DFT results

crystal; symmetry; case; measured; theory; result
diamond (carbon); -; -; band gap = 5.5 eV (diamond, 298 K); an optimally tuned hybrid; calculated band gap Eg 5.8 eV
Nb3Mo3Ge2; R32; spin-orbit: if heavy; -; r²SCAN; electrical resistivity of a square nanowire 8 nm wide at room temperature (r2SCAN, with any SOC correction) 65.3 μΩ·cm
Hf2NiGa3; Cm; -; -; r²SCAN; "density 10.73 g/cc; signed distance to the hull of all other phases (positive above) 27 meV atom⁻¹; cohesive energy of the solid 4.88 eV per atom; D(EF) 0.40 per eV per atom"
La2RhCu; P21/m; -; -; r2SCAN, with independent particles; "optical constant k of the film at 193 nm 1.90; film RI at 193 nm 1.07"
Sr2Ag5Cd5; Cmmm; -; -; r²SCAN; calculated band gap Eg 0.0 eV
Ca2BiMnO6; P21/c; -; -; r²SCAN; "density 5.94 g/cc; signed distance to the hull of all other phases (positive above) 60 meV atom⁻¹; cohesive energy of the solid 4.94 eV per atom"
chalcopyrite zinc tin phosphide; -; -; density = 4.527 g/cm³ (chalcopyrite, X-ray); r²SCAN; "density 4.52 g/cc; signed distance to the hull of all other phases (positive above) -26 meV atom⁻¹; cohesive energy of the solid 3.15 eV per atom"
BaHgS2; Pmc21; -; density = 5.92 g/cm³ (measured density); r2SCANh; "calculated direct gap Eg^dir 2.05 eV; bandgap calculated with spin–orbit coupling (SOC) 1.99 eV; density 5.88 g/cc; signed distance to the hull of all other phases (positive above) -32 meV atom⁻¹"
HfCoSn; P-62m; -; -; r²SCAN; bulk modulus K 149 GPa
LiN2; P63/mmc; -; -; r2SCAN+rVV10; net magnetic moment μ 0.0 μB/atom
Tl12As; Im-3; -; -; r²SCAN; "rigidity modulus 3 GPa; Young's modulus (Y) 8 GPa"
Co24Pt5; I-43m; -; -; GGA-PBEsol; calculated band gap Eg 0.0 eV
Ni15Ti4O24; P-3m1; -; -; r2SCAN+U; average volume per atom 10 Å³ per atom
zirconium carbosulfide MAX phase; P63/mmc; -; volume = 15.12 Å³/atom (diffraction); GGA-PBEsol; average volume per atom 15 Å³ per atom
YGe3 (041) surface; Cmcm; -; -; r²SCAN; γ_surf 0.9 J m-2
Hf3ZrN; C2/m; -; -; r²SCAN; "rigidity modulus 79 GPa; Young's modulus (Y) 198 GPa"
NaCu3Se2; C2/m; -; -; HSE06; calculated band gap Eg 0.8 eV
HfZrC (001) surface; Imma; -; -; r²SCAN; γ_surf 1.9 J m-2
NaInTe2; I4/mcm; -; -; r2SCAN+rVV10; "density 5.29 g/cc; signed distance to the hull of all other phases (positive above) -20 meV atom⁻¹; cohesive energy of the solid 2.93 eV per atom"
Mg30FeNbO32; P4/mmm; -; -; r2SCAN+U; "rigidity modulus 126 GPa; Young's modulus (Y) 301 GPa"
HoIrSi2; Cmcm; (001) surface; -; r²SCAN; electron work function 4.2 eV
TlIBr2; R-3m; -; -; MPB, on r2SCAN+rVV10 with the gap of HSE06; minimum pitch between two waveguides at 1310 nm 1500 nm
Cd4ZnO5; I-4; -; -; Boltzmann equation in r2SCAN; "relative coherence contribution to the lattice thermal conductivity at room temperature (BTE, r2SCAN) 2.56 %; ratio of κL in the most conductive direction to that in the least conductive at room temperature (Boltzmann transport, r²SCAN) 1.06; lowest directional κL at room temperature (r2SCAN, phonon BTE) 7.51 W/m-K; r2SCAN BTE mode-averaged phonon linewidth normalized by frequency at room temperature 1.31 %; average lattice thermal conductivity at room temperature (r2SCAN) 7.82 W/m-K"
Al4Sb3As; I-42m; -; -; r²SCAN; bulk modulus K 60 GPa